DFT results

[PET-MAD-S 1.6+D3(BJ) (machine-learned potential)] ordered W0.5Mo0.5O2 (P-6m2, No. 187), -0.5% uniaxial strain along [1-100] (remark: without LO-TO splitting): highest-frequency Γ mode without LO–TO splitting = 785 cm⁻¹
[GGA-PBEsol] titanium monosilicide (Cmmm, No. 65), -2% uniaxial strain along [001] (remark: without LO-TO splitting): highest-frequency Γ mode without LO–TO splitting = 379 cm⁻¹
[Tersoff (force field)] B4 zinc monoxide, +1.5% biaxial strain in the (0001) plane (remark: without LO-TO splitting): highest-frequency Γ mode without LO–TO splitting = 649 cm⁻¹; vs expt.: unstrained ZnO (P63mc): highest zone-centre phonon = 551.7 cm⁻¹ (single crystal, 10 K, inelastic neutron scattering)
[SevenNet-0 (machine-learned potential)] TlCr2 (I4/mmm, No. 139), +1% uniaxial strain along [001] (remark: without LO-TO splitting): highest-frequency Γ mode without LO–TO splitting = 196 cm⁻¹